AgCuS [Cmcm]; r2SCAN; lattice constant a 3.936 Å; lattice constant b 6.764 Å; lattice constant c 8.256 Å; density 6.149 g/cm³; mean distance to the nearest neighbour 2.317 Å; shortest distance from Cu to its first shell of neighbours 2.256 Å; vs measured: a = 4.06, b = 6.66, c = 7.99 Å (diffraction, on the paper's own axes), density = 6.26 g/cm³ (stromeyerite)
monoclinic Bi2Na3 [C2/c, #15], uniaxially strained by +2.4% along [100], zero transverse strain; r2SCAN (remark: doubtful); density of states within about 0.2 eV of the Fermi level 0.295 states/eV per atom
monoclinic Pd3ZrSi3Ge [Pm, #6]; PET-MAD-S 1.6 (machine-learned potential); bulk modulus 125 GPa
zincblende InAs, P = 4 GPa; MACE-MPA-0 (machine-learned potential); volume 27.8 Å³/atom; vs measured: InAs (F-43m) at ambient pressure: volume = 27.79 Å³/atom (diffraction)
cubic FeNi3 [Fm-3m, #225]; r2SCAN (remark: doubtful: it includes the strain energy of another functional's geometry); energy relative to the R-3m structure 14.36 meV/atom
alpha-MoB2, +1.5% shear, axes [0001] and [11-20]; AM05; density of states within about 0.2 eV of the Fermi level 0.478 states/eV per atom; mean Fermi velocity 6.584 10⁵ m/s; energy relative to the unstrained cell 1.025 meV/atom; shear stress 2.573 GPa
cubic PbBa3O [Pm-3m, #221], keeping the Sr3PbO lattice; PBEsol; Poisson's ratio (Hill average) 0.293; longitudinal speed of sound in a polycrystal 4.195 km/s; transverse speed of sound in a polycrystal 2.271 km/s; elastic Debye temperature 251.9 K
cubic Al4Sb3P [P-43m, #215]; HSE06@PBE; theoretical smallest direct gap 1.540 eV